Crystal; Symmetry; Case; Method; Remark; Result; experiment
NbSnTe4; P3m1; under biaxial strain of -0.75% in the (0001) plane; rVV10; -; strain normal to the (0001) plane 0.598 %; -
Ti4InAlO2; P-6m2; under biaxial strain of -0.8% in the (10-10) plane; DFT (PBE); -; volume 13.6 Å³ per atom; -
LiPdGa2; Fm-3m; -; r2SCAN meta-GGA; -; volume 14.3 Å³ per atom; volume 13.87 Å³/atom (diffraction)
Ba2ZrSnO6; P4/mmm; -; rigid-ion Morse (force field); -; bulk modulus 167 GPa; -
Ti2Sn; P63/mmc; +1% biaxial strain in the (0001) plane; DFT (PBEsol); -; "energy relative to the unstrained cell 3.138 meV/atom; mean in-plane stress, positive in tension 3.034 GPa"; -
WO3; Cmcm; shear strain of +4.5% between the [001] and [100] directions; r2SCAN meta-GGA; -; electron effective mass 0.38 electron masses; unstrained WO3 (P21/c): electron mass 0.9 m_e (298 K, approximate value)
Zr3Bi; P63/mmc; -; r2SCAN meta-GGA; -; "density 8.721 g/cm³; mean distance to the nearest neighbour 3.134 Å; lattice constant a 6.345 Å; lattice constant c 5.272 Å; mean distance from the Zr site to its 12 nearest neighbours 3.188 Å"; -
ScAl3C3; P63/mmc; +1% uniaxial strain along [0001], other dimensions held; HSE03; doubtful: the step to a band edge, which was taken from another method's bands, may not hold here; calculated band gap 0.62 eV; -
Al2AsSb; R3m; -0.8% biaxial strain in the (0001) plane; PBE+D3; doubtful: it includes the strain energy of another functional's geometry; energy relative to the unstrained cell -1.011 meV/atom; -
MnCoPd3Ni3; P-4m2; -; MACE-MPA-0 (machine-learned potential); not the ground state; "shear modulus (Hill average) 74.01 GPa; Young's modulus (Hill average) 193.8 GPa; elastic constant C11 226.9 GPa; elastic constant C12 149.4 GPa; elastic constant C13 134.1 GPa; elastic constant C33 237.5 GPa"; -
CsRbCu2Hf2N4; I-42m; +1.5% biaxial strain in the (001) plane; HSEsol; -; calculated band gap 1.04 eV; -
NiLiSe2S2; P2/m; in the unit cell of NiCuSe2S2; DFT (PBE); -; density of states within about 0.2 eV of the Fermi level 0.549 states/eV per atom; -
K2SnCl6; P21/c; +2.4% biaxial strain in the (010) plane; DFT (PBEsol); -; volume 28.6 Å³ per atom; unstrained K2SnCl6 (P4/mnc): volume 27.61 Å³/atom (diffraction)
Si; I-43m; +2.4% [001] uniaxial strain; GFN1-xTB (tight binding); -; "energy relative to the unstrained cell 3.841 meV/atom; uniaxial stress, positive in tension 2.149 GPa"; -
ordered Cs0.5Na0.5H; R-3m; -; DFT-LDA; doubtful: it includes the strain energy of another functional's geometry; formation energy -0.22 eV per atom; -
Nd5Mn14B10; Fmmm; -; DFT (PBE); -; "lattice constant a 5.292 Å; lattice constant b 9.335 Å; lattice constant c 29.31 Å"; -
ordered Sn0.25Ge0.75Se; Pm; -1% [100] uniaxial strain; rev-vdW-DF2; doubtful; hole mass (harmonic mean over directions) 0.378 m_e; -
CoZnO2; R-3m; input structure in space group R-3m; DFT (PBE); not the ground state; "mean Fermi velocity 1.198 10⁵ m/s; spin polarisation near the Fermi level -99.83 %; largest spin moment on one atom 2.565 μB; energy relative to the P3m1 structure 110.2 meV/atom"; -
YSc2Al2As5; R3m; -; DFT (PBE); -; density of states within about 0.2 eV of the Fermi level 0.182 states/eV per atom; -
PbTi2SiO8; P3m1; -; DFT-LDA; doubtful; hole mass (harmonic mean over directions) 1.927 m_e; -
Pb2CGe; P3m1; -; r2SCAN meta-GGA; doubtful: it includes the strain energy of another functional's geometry; formation energy 1.01 eV per atom; -
SnBrI; P3m1; on the lattice of PbBrI; rev-vdW-DF2; -; "elastic constant C33 13.29 GPa; elastic constant C44 5.77 GPa"; -
NbMo2ReS8; P3m1; -; PBE+D3(BJ); -; volume 17.4 Å³ per atom; -
In2Ga2Se3Te; P3m1; under biaxial strain of +1% in the (0001) plane; PET-OMat-S+D3(BJ) (machine-learned potential); -; volume 28.7 Å³ per atom; -